Simulation summary

Formula; Space group; Case; measured; Functional; Remark; Result
strontium carbide Sr3C; Cmme; pressurized to 0.5 GPa; -; N12; -; average volume per atom 34.5 Å3/atom
Ta2WMoCo8 intermetallic; P3m1; -; -; BEEF-vdW; -; calculated energy gap 0.00 eV
anatase titanium dioxide; -; under uniaxial strain of -1% in the [100] direction; -; GFN1-xTB (tight binding); -; "E_strained − E_unstrained 0.311 meV atom⁻¹; uniaxial stress (tension positive) -0.901 GPa"
SeOCl2; Pca21; -; -; revTPSS; -; electron effective mass m* 2.00 m₀
YCuSi; P4/nmm; at 6 GPa; -; AM05; -; average DOS within approximately ±0.2 eV of the Fermi level 0.412 states/eV per atom
InAl3PBi3; Pmm2; fixed InGa3PBi3 cell; -; LAK; -; average DOS within approximately ±0.2 eV of the Fermi level 0.018 states/eV per atom
Sm2YMn4Sn4 intermetallic; Immm; -; -; PBEsol+DMFT; -; "largest lasting magnetic moment of any d shell in the paramagnetic regime 3.443 μ_B; maximum equal-time d-shell moment 3.602 μ_B"
SiSb4S7; P-3m1; -; -; r²SCAN+rVV10; -; average volume per atom 23.1 Å3/atom
ordered MgSe0.5S0.5; P-4m2; -3% [100] uniaxial strain, lateral dimensions fixed; -; HSE06; -; "calculated minimum direct band gap 3.800 eV; E_strained − E_unstrained 6.275 meV atom⁻¹; uniaxial stress (tension positive) -2.719 GPa"
MoIr2Co intermetallic; Cmcm; -; -; MACE-MPA-0 (machine-learned potential); -; lowest optical phonon frequency at Γ (imaginary shown as negative) 88.57 cm^-1
Au2Pb intermetallic; Fd-3m; -0.5% biaxial strain parallel to (001); -; PBEsol; without LO-TO splitting; maximum zone-center phonon frequency (no LO-TO splitting) 187 cm^-1
bismuth dioxide (BiO2); C2/c; -; optical gap = 2.0 eV (at an unstated temperature); r²SCAN+rVV10; -; calculated minimum direct band gap 1.641 eV
ordered Cd0.25Hg0.75Se; R3m; -; -; PBEsol; -; "isotropic shear modulus μ (Hill approximation) 14.49 GPa; VRH-averaged elastic modulus E 39.74 GPa; elastic modulus C11 76.55 GPa; elastic modulus C12 42.05 GPa; elastic modulus C13 36.79 GPa; elastic modulus C33 80.50 GPa"
Na2In2S3Te; C2; -; -; PBEsol; -; "S-wave velocity of the polycrystalline material 1.460 km s⁻¹; ΘD (elastic) 160.5 K"
NaLiSc2S4; P3m1; -; -; LDA; -; calculated minimum direct band gap 2.070 eV
magnesium manganese chloride Mg2MnCl6; C2/m; ferromagnetically ordered; -; r²SCAN+rVV10; -; average volume per atom 22.1 Å3/atom
AlGaNb2O8; Cm; -0.5% uniaxial strain along [001]; -; PBEsol; -; "E_strained − E_unstrained 0.251 meV atom⁻¹; uniaxial stress (tension positive) -1.140 GPa"
CsKCa2As2; P4mm; -; -; PET-OMat-S (machine-learned potential); -; B0 20 GPa
Pd4Ag2AlZn intermetallic; P4/mmm; -; -; PBEsol; -; "average DOS within approximately ±0.2 eV of the Fermi level 0.266 states/eV per atom; isotropic shear modulus μ (Hill approximation) 57.32 GPa; VRH-averaged elastic modulus E 153.6 GPa; elastic modulus C11 227.6 GPa; elastic modulus C12 109.9 GPa; elastic modulus C13 143.0 GPa"
Cu2ZnGeTe4; Aem2; -; -; SevenNet-l3i5 (machine-learned potential); -; "S-wave velocity of the polycrystalline material 1.643 km s⁻¹; ΘD (elastic) 180.5 K"
trigonal barium disilicide; P-3m1; -; -; r²SCAN+D3(BJ); -; "average DOS within approximately ±0.2 eV of the Fermi level 0.277 states/eV per atom; average vF 5.753 10⁵ m/s"
lithium lanthanum iron oxide LiLa2FeO6; R-3; +1.5% [0001] uniaxial strain, lateral dimensions fixed; -; HISS; not the ground state; calculated energy gap 3.02 eV
LaSH; P-6m2; pressurized to 12 GPa; -; HSE06; -; volumetric change -10.76 %
LaPt5; R3m; -; -; PBEsol; -; formation energy per atom -0.56 eV/atom
carbon diselenide (CSe2); P42/mnm; pressurized to 6 GPa; -; optB88-vdW; -; calculated energy gap 0.84 eV
Fe6NO; R-3; -; -; SevenNet-l3i5 (machine-learned potential); -; average volume per atom 10.0 Å3/atom
AlGa4NP4; R3m; -4.5% biaxial strain in the (0001) plane; -; LDA; -; average volume per atom 16.7 Å3/atom
Ni6CuAu intermetallic; P2/m; -; -; PET-OMat-S (machine-learned potential); -; formation energy per atom 0.09 eV/atom
lithium molybdenum sulfide Li2MoS4; I-42m; -; -; r²SCAN+rVV10; -; electron effective mass m* 0.71 m₀
Mg6Cd2Zn4Te3Se9; Pm; fixed Mg6Cd2Zn4Te3S9 cell; -; HSE06; -; "absorption edge at α = 10 μm⁻¹ 3.521 eV; reflectance at 589 nm 21.11 %; index of refraction at 589 nm 2.699; absorption index k at 589 nm 0.050; index of refraction at 193 nm 2.561; absorption index k at 193 nm 2.190"
lead telluride (PbTe); P63mc; -; PbTe (phase not stated): band gap = 0.31 eV (298 K, direct, at L point); HSE06; -; calculated energy gap 0.24 eV
AgGa3AsPSe2; P1; -; -; PET-OMAD-S (machine-learned potential); -; "isotropic shear modulus μ (Hill approximation) 27.89 GPa; VRH-averaged elastic modulus E 72.91 GPa; maximum zone-centre vibrational frequency of the computational cell 361.5 cm^-1; energy relative to the Pmm2 ordering -1.280 meV atom⁻¹; Hill-averaged Poisson ratio 0.307; polycrystalline longitudinal sound velocity 4.354 km s⁻¹"